{"compound": "boron subphosphide (B6P)", "space_group": "R-3m, #166", "method": "r2SCAN+rVV10", "bulk elastic modulus [GPa]": 209, "measured": "bulk modulus = 192 GPa (rhombohedral, alpha-boron related, powder, 300 K, synchrotron X-ray diffraction in diamond anvil cell)"}
{"compound": "LiTaN2", "space_group": "I41/amd", "method": "DFT (r2SCAN)", "bulk elastic modulus [GPa]": 209}